Calculated properties

DFT-r2SCAN predicts that ZrNbO4 (space group P-4m2) (+1.5% (001) biaxial strain) has an average in-plane normal stress (+ tensile, − compressive) of 8.658 GPa.

PET-OMat-S (machine-learned potential) gives YAlSc8Ga2N12 (space group C2/m) a VRH shear modulus G of 131.2 GPa, an isotropic Young's modulus in the Voigt–Reuss–Hill (VRH) scheme of 319.8 GPa, a Hill-averaged Poisson ratio of 0.218, a longitudinal wave speed c_L in a polycrystal of 8.724 km s⁻¹, an isotropic aggregate V_S of 5.238 km s⁻¹ and a Debye temperature (elastic) of 768.1 K.

DFT-PBEsol gives MnCoNi2 (space group Pmmm) ([100] axis strained uniaxially by -1.6%) a volume of 10.6 Å3/atom.

PW91 gives CrZn3As2Cl2 (space group Cmm2) (sheared by +2.25% between the [010] and [001] axes) a computed VBM–CBM gap of 0.00 eV.

DFT-PBEsol gives CuAl5 (space group R-3c) a volume of 15.4 Å3/atom.

DFT-PBE predicts that RhCoAl2 (space group P4/mmm) has a heat of formation of -0.83 eV per atom.

DFT-PBE predicts that MgSb2 (space group Amm2) (remark: doubtful: it includes the strain energy of another functional's geometry) has a total energy with respect to the P21/m structure of 45.60 meV per atom.

MS2 predicts that MoIrGe2 (space group P21) has a mean density of states in a window of roughly ±0.2 eV centred on E_F of 0.617 states/eV per atom.

DFT-PBE predicts that Sc2O3 (space group R3m) has a computed VBM–CBM gap of 2.94 eV. In experiments on Sc2O3 (cubic, Ia-3), the band gap is 6.0 eV.

PET-OMat-S (machine-learned potential) gives α-PbO2-type SnO2 (space group Pbcn) a VRH shear modulus G of 77.29 GPa, an isotropic Young's modulus in the Voigt–Reuss–Hill (VRH) scheme of 200.8 GPa, a Hill-averaged Poisson ratio of 0.299, a longitudinal wave speed c_L in a polycrystal of 6.325 km s⁻¹, an isotropic aggregate V_S of 3.386 km s⁻¹ and a Debye temperature (elastic) of 486.8 K. When SnO2 (P42/mnm) is measured, the shear modulus is 101.7 GPa, the Young's modulus is 263 GPa (298 K) and the longitudinal speed of sound is 7.05 km/s. When SnO2 (rutile, P42/mnm) is measured, the Poisson's ratio is 0.294 (298 K, Hill average from single-crystal constants, ultrasonic pulse), the transverse speed of sound is 3.818 km/s (298 K, Hill average from single-crystal constants, ultrasonic pulse) and the Debye temperature is 554.8 K (298 K, from elastic constants, Hill average of measured single-crystal constants).

PBE0@PBE gives wurtzite AlP a computed VBM–CBM gap of 3.31 eV. In the lab, AlP (zincblende, F-43m) shows a band gap of 2.52 eV (300 K, indirect).

DFT-PBE gives SrTiO3 (space group P4mm) (remark: doubtful: it includes the strain energy of another functional's geometry) a heat of formation of -3.11 eV per atom. In experiments on SrTiO3 (Pm-3m), the formation enthalpy is -398.9 kcal/mol.